Calculated properties

[HSE06+D3(BJ)] SnZr3S4Se4 (space group P3m1) (remark: doubtful): calculated smallest direct gap = 0.258 eV
[TPSSh] TeO3 (space group R-3c), +4.5% [1-100]/[11-20] shear strain: calculated smallest direct gap = 2.455 eV
[HSE] LaI3, sheet: calculated smallest direct gap = 3.002 eV, hole effective mass (harmonic mean over directions) = 0.462 m0
[optB88-vdW] LiCsTeBr4Cl2 (space group C2), at a pressure of 8 GPa: calculated smallest direct gap = 2.231 eV
[r²SCANh] TlBa2SbO6 (space group Fm-3m): calculated smallest direct gap = 1.032 eV
[HISS] C30H20 (space group P-1), at a pressure of 2 GPa: calculated smallest direct gap = 2.227 eV
[HSE] ordered CdSe0.25Te0.75 (space group P3m1), cell parameters taken from Cd4STe3: calculated smallest direct gap = 1.258 eV
[vdW-DF3-opt1] C12H14Cl2N2O8 (space group P-1), at 3 GPa: calculated smallest direct gap = 3.295 eV
[HSE] CrN2 (space group P-6m2): calculated smallest direct gap = 1.015 eV
[evGW@r²SCAN] ordered In0.625Ga0.375Se0.875S0.125 (space group P3m1), biaxially strained by +1.6% in the (0001) plane: calculated smallest direct gap = 1.374 eV
[HSE] RhRb3H6 (space group Fm-3m): calculated smallest direct gap = 4.561 eV
[sX-LDA] AlLuH6 (space group R-3m): calculated smallest direct gap = 3.405 eV
[GGA-PBEsol] InS (space group I4/mmm), at a pressure of 0.5 GPa (remark: doubtful: the gap is so narrow that the bands may be crossed or inverted): calculated smallest direct gap = 1.086 eV [measured: InS (β, orthorhombic) at ambient pressure: smallest direct gap = 2.58 eV]
[r²SCAN] Mg2PbZnS4 (space group P3m1), on the lattice of Mg2HgZnS4: calculated smallest direct gap = 1.995 eV
[HSE] Ag2GeS3 (space group Cmc21), biaxially strained by +2.4% in the (100) plane: calculated smallest direct gap = 1.816 eV, elastic strain energy = 6.248 meV/atom, half-trace of the in-plane stress tensor (compression negative) = 1.893 GPa [measured: unstrained Ag2GeS3 (Cmc21): smallest direct gap = 2.13 eV (powder, UV-vis diffuse reflectance)]
[HSE] MgBa2SeO6 (space group Fm-3m), biaxially strained by +1.2% in the (001) plane: calculated smallest direct gap = 2.501 eV, median optical excitation energy = 11.19 eV
[HSE] ordered Hg0.75Zn0.25Se (space group Amm2), biaxially strained by +1.5% in the (100) plane: calculated smallest direct gap = 0.190 eV
[HSE06+D3(BJ)] SeO2 (space group P42/mbc), -2.4% uniaxial strain along [100]: calculated smallest direct gap = 5.222 eV, median optical excitation energy = 8.553 eV
[GW (G0W0 from r²SCAN)] Na2SeS (space group P63mc), -1.6% biaxial strain in the (10-10) plane: calculated smallest direct gap = 2.750 eV
[HSE] La3YLu2O9 (space group P3m1), +1.5% uniaxial strain along [0001], other dimensions held: calculated smallest direct gap = 5.555 eV, elastic strain energy = 1.412 meV/atom, longitudinal stress in uniaxial tension (+) or compression (−) = 2.291 GPa
[rVV10] hcp Kr, at a pressure of 1.5 GPa: calculated smallest direct gap = 6.903 eV [measured: Kr (solid, Fm-3m) at ambient pressure: band gap = 11.6 eV (single crystal)]
[HSE] In3Cs (space group I-4m2), -1% axial strain in the [001] direction: calculated smallest direct gap = 0.420 eV, elastic strain energy = 0.665 meV/atom, longitudinal stress in uniaxial tension (+) or compression (−) = -0.536 GPa
[HSE] Na3Ba3Sb2Bi (space group P-62m), +2.4% [11-20]/[0001] shear strain: calculated smallest direct gap = 1.254 eV, hole effective mass (harmonic mean over directions) = 0.269 m0, elastic strain energy = 1.506 meV/atom, stress in shear = 0.557 GPa
[r²SCAN] CsBaAs (space group P-62m): calculated smallest direct gap = 0.375 eV
[HSE] Na3InCl6 (space group R3), at 4 GPa: calculated smallest direct gap = 5.434 eV
[r²SCAN] ordered Ba0.75Sr0.25PdTe (space group C2), +1.5% biaxial strain in (010), no Poisson relaxation: calculated smallest direct gap = 0.348 eV
[r²SCAN+rVV10] ordered Zr0.25Hf0.75S0.25Se1.75 (space group Cm): calculated smallest direct gap = 0.789 eV
[GW (G0W0 from HSE06)] WLiAgO4 (space group I-4), cell parameters taken from NaLiWO4: calculated smallest direct gap = 5.934 eV
[mTASK] ordered In0.75Al0.25P0.5Sb0.5 (space group P3m1), biaxially strained by +1% in the (10-10) plane (remark: doubtful: the gap is so narrow that the bands may be crossed or inverted): calculated smallest direct gap = 0.046 eV
[HSEsol] Bi3SbSeTe5 (space group Pm), biaxially strained by -0.5% in the (001) plane: calculated smallest direct gap = 0.555 eV
[DFT-LDA] SnZrHfO6 (space group P3m1): calculated smallest direct gap = 2.959 eV
[DD-PBE0] B2PAs (space group R3m), biaxially strained by -2.4% in the (10-10) plane: calculated smallest direct gap = 3.296 eV